Calculated properties

monoclinic InLiSi2O6 in C2/c, (0 0 1) slab, thickness t = 7.6 Å by mBEEF (remark: doubtful: it includes the strain energy of another functional's geometry) → surface energy per unit area 1.49 J/m2
HfZrS2Se2 in P3m1 by PBEsol0 → calculated largest energy gap near the Fermi level 1.989 eV, calculated HOMO-LUMO energy gap ΔEHL 1.989 eV
Ga2Sc4O, (100) film, around 8 Å in thickness, indices relative to the ordered structure's axes, outermost Sc exchanged for Y by HSE06 → density of states N(E) averaged over approximately EF ± 0.2 eV 0.467 states/eV per atom
Co5Al6 in C2/m, Ni substituting for Co (14-fold site), 1 in 15 by SevenNet-0 (machine-learned potential) → substitution energy E_sub -0.13 eV
cubic CrMoV2 in Fm-3m by MACE-MPA-0 (machine-learned potential) → atomic volume 13.5 Å3/atom
tetragonal PtCo3Fe2 in P4/mmm by PBEsol → density of states N(E) averaged over approximately EF ± 0.4 eV 0.853 states/eV per atom, spin polarisation near the Fermi level -47.86 %, largest on-site spin moment 2.724 Bohr magnetons
rhombohedral Cd7S6Se in R3m by TASK → calculated largest energy gap near the Fermi level 2.204 eV, calculated HOMO-LUMO energy gap ΔEHL 2.204 eV
monoclinic SnPt3La in P2 by vdW-DF-cx → density of states N(E) averaged over approximately EF ± 0.4 eV 0.413 states/eV per atom
orthorhombic BiBa2RbO5 in Immm by HSE06 → calculated band gap Eg 3.03 eV
ZrCuGe2 in P4/nmm, Si substituting for Ge (4-fold site), 1 in 16 by r²SCAN+SOC (remark: doubtful: it includes the strain energy of another functional's geometry) → substitution energy E_sub -0.09 eV
tetragonal NiRuTi2Sb2 in I-42d by r²SCAN → hole effective mass (harmonic mean over directions) 0.710 m_e
TaWS3Se, neutral W vacancy in a sheet, 36-atom cell by mBEEF → density of states N(E) averaged over approximately EF ± 0.4 eV 0.446 states/eV per atom
orthorhombic ZnCa3 in Pnma, (1 0 0) slab, thickness t = 3.9 Å by HSE06 → calculated band gap Eg 0.00 eV
monoclinic MgCaBa in C2/m, substitutional Na impurity at the Ca site, 1-in-12 replacement by PBEsol → density of states N(E) averaged over approximately EF ± 0.4 eV 1.198 states/eV per atom
Sc3Se in Cmcm, (001) surface, 12.7 Å film by HSE06 → E_vac − EF 3.14 eV
monoclinic Sn2Co2Cu in P2/c, substitutional Ni impurity at the Co site (11-fold site), 1-in-12 replacement by r²SCAN → substitution energy E_sub -0.47 eV
ZnInNO in Pmc21, (010) surface, 17.4 Å film by optB88-vdW → conduction band minimum below the vacuum level 5.51 eV
rhombohedral IrRu4 in R-3m, substitutional Pt impurity at the Ir site, 1-in-7 replacement by r²SCAN+SOC (remark: doubtful: it includes the strain energy of another functional's geometry) → substitution energy E_sub 0.16 eV
monoclinic BiBaO3 in C2/m by PBEsol → atomic volume 16.4 Å3/atom [experiment: volume 16.51 Å³/atom (diffraction)]
monoclinic Sn2Ag2Ba3 in C2/m, (0 1 0) slab, thickness t = 9.9 Å by AM05 → E_vac − EF 1.77 eV
monoclinic InYSe3 in P2_1/m by PBEsol → frequency of the lowest Γ-point optical mode (negative values denote imaginary frequencies) 20.43 cm-1
monoclinic WNb2Zr2C5 in Cm, neutral vacancy on the Zr sublattice (site 1 of 2), 30 atoms/cell by r²SCAN → density of states N(E) averaged over approximately EF ± 0.4 eV 0.260 states/eV per atom
trigonal GaIn2PSb2 in P3m1, (11-20) slab, thickness t = 8.7 Å by HSEsol → conduction band minimum below the vacuum level 3.78 eV
tetragonal Zn2CuTa in P4mm, (1 1 0) slab, thickness t = 4.0 Å by r²SCAN → average nearest-neighbor distance ⟨dNN⟩ 2.560 Å, slab thickness between the outermost nuclei 2.694 Å, closest atom–atom distance 2.497 Å
tetragonal NiPt2Fe in I-4m2 by PBEsol+SOC → density of states N(E) averaged over approximately EF ± 0.2 eV 1.058 states/eV per atom, largest on-site spin moment 3.004 Bohr magnetons, magnitude of the largest atomic orbital magnetic moment 0.086 Bohr magnetons
Mg2CoAl3 in P63/mmc, neutral Mg-on-Co antisite, 36-atom cell by r²SCAN-L → density of states N(E) averaged over approximately EF ± 0.4 eV 0.419 states/eV per atom
monoclinic CuAuSr2 in P2_1/m, (0 1 0) slab, thickness t = 6.7 Å by HSEsol+SOC → density of states N(E) averaged over approximately EF ± 0.2 eV 0.426 states/eV per atom
cubic InAg2Zr in Fm-3m, neutral vacancy on the In sublattice, 32-atom simulation cell, with respect to the elemental phases by LDA (remark: doubtful) → E_form 1.87 eV
tetragonal TiZn2O4, substitutional Ga impurity at the Ti site, 1-in-4 replacement by DSH (remark: doubtful: the run may have ended in a false, metastable or unconverged electronic or spin state) → calculated largest energy gap near the Fermi level 3.646 eV, calculated HOMO-LUMO energy gap ΔEHL 0.000 eV [experiment: undoped TiZn2O4 (cubic inverse spinel, Fd-3m): optical gap 3.56 eV (direct Tauc plot, phase assigned within multiphase powder, diffuse reflectance Tauc plot)]
monoclinic SnGe4S2Te3 in Cm, neutral vacancy on the Te sublattice (site 2 of 3), 30-atom simulation cell, with respect to the elemental phases by HSE06 (remark: doubtful: it includes the strain energy of another functional's geometry) → E_form 1.39 eV
In4PAs2Sb in P-42m, neutral P vacancy, 32-atom cell, from the pure elements by SOGGA (remark: doubtful: it includes the strain energy of another functional's geometry) → E_form 2.14 eV
trigonal NbTaHf in P3m1, (11-20) slab, thickness t = 9.4 Å by r²SCAN → E_vac − EF 4.59 eV